non-SCC DFTB (tight binding) predicts that orthorhombic tridymite (SiO2) (C2221, No. 20) (uniaxially strained by +0.75% along [100]) has a volume of 14.1 Å³ per atom. Experiment gives unstrained SiO2 (C2221) a volume of 15.08 Å³/atom (diffraction).